Computed values

Task: estimate the optB88-vdW result for Li₂GeO₃ (space group Cmc2₁, No. 36) (remark: without LO-TO splitting).
Answer: highest phonon wavenumber at q = 0 (without LO–TO splitting) 775 cm⁻¹

Q: What does optB88-vdW give for rock salt LuN?
A: The volume is 13.4 Å³/atom.
Measurements on LuN (Fm-3m) find a volume of 13.53 Å³/atom (diffraction).